We ran PBEsol on the (10-10) surface of La2Zn6Ge3 in P-62m (19.7 Å film) and found that its specific surface energy is 1.16 J/m².
We ran LDA on carbon replacing phosphorus in Ti<sub>4</sub>N<sub>2</sub>PSb in P-6m2 (1 out of 4) and found that its D(E) averaged from about 0.4 eV below to about 0.4 eV above E<sub>F</sub> is 0.592 states/eV per atom.
We ran PBEsol on the (11-20) Au<sub>2</sub>InSb surface in R-3m (film 10.4 angstroms in thickness) and found that its specific surface energy is 0.69 J/m².
When a neutral nickel antisite on the vanadium site in GaNiV in I4mm (27 atoms per supercell, pure elements as reference) is calculated with HSE06 (remark: doubtful: it includes the strain energy of another functional's geometry), the E<sub>f</sub> is 0.65 eV.
We ran r²SCAN on NdTe<sub>2</sub> in P4/nmm and found that its spin polarization near E<sub>F</sub> is 72.86 % and its maximum local spin moment is 2.909 Bohr magnetons.
We ran r²SCAN on a thin (100)-oriented layer of AgMgSr<sub>6</sub> (thickness ≈ 9 Å, indexed as {110} in the underlying tetragonal cell, Cd substituted for the outermost Mg) and found that its WF is 2.62 eV.
We ran PBEsol on the (101) Sc<sub>5</sub>Si<sub>3</sub> surface in I4/mcm (film 4.8 angstroms in thickness) and found that its specific surface energy is 1.46 J/m².
We ran HSE06 on the (10-10) Ag<sub>7</sub>Au<sub>2</sub> surface in P-62m (film 6.9 angstroms in thickness) and found that its theoretical E<sub>gap</sub> is 0.00 eV.
We ran rev-vdW-DF2 on indium replacing gold in Sn<sub>3</sub>AuBa in I4mm (1 out of 5) and found that its D(E) averaged from about 0.4 eV below to about 0.4 eV above E<sub>F</sub> is 0.358 states/eV per atom.
When a neutral aluminum antisite on the tungsten site (next to 12 Al) in Al<sub>5</sub>W<sub>2</sub>Ti in P4/mmm (periodic cell with 32 atoms) is calculated with r²SCAN, the average outward breathing displacement of the defect's nearest neighbours is -0.008 Å and the largest host-atom relaxation distance is 0.034 Å.
Experiment gives Ga0.8Al0.2N (alloy, P63mc) a band gap of 3.81 eV (film, photoluminescence peak). We ran HSE06 on arsenic replacing nitrogen (next to 4 Ga) in ordered Ga<sub>0.8</sub>Al<sub>0.2</sub>N in Imm2 (1 out of 25) and found that its theoretical largest energy gap near the Fermi level is 2.708 eV and its theoretical HOMO-LUMO gap is 2.708 eV.
In the lab, bulk CuYO2 (phase not stated) shows an optical gap of 3.5 eV. We ran PBEsol on the (11-20) 2H-CuYO<sub>2</sub> surface (film 8.8 angstroms in thickness) and found that its theoretical E<sub>gap</sub> is 1.91 eV.
We ran HSE06 on the (010) GaCuSTe surface in Cc (film 12.0 angstroms in thickness) and found that its specific surface energy is 0.35 J/m².
We ran PET-OMat-S (machine-learned potential) on Pt<sub>3</sub>NiPd<sub>2</sub>Si<sub>4</sub> in Amm2 and found that its cell volume per atom is 14.2 Å³/atom.
We ran MACE-MPA-0 (machine-learned potential) on LaRhAl2 in Cmcm and found that its formation energy is -0.79 eV per atom.
When a neutral ruthenium vacancy defect (site 1 of 2) in Ru<sub>2</sub>BiScO<sub>6</sub> in R3 (30 atoms per supercell, pure elements as reference) is calculated with LDA (remark: doubtful: it includes the strain energy of another functional's geometry), the E<sub>f</sub> is -0.88 eV.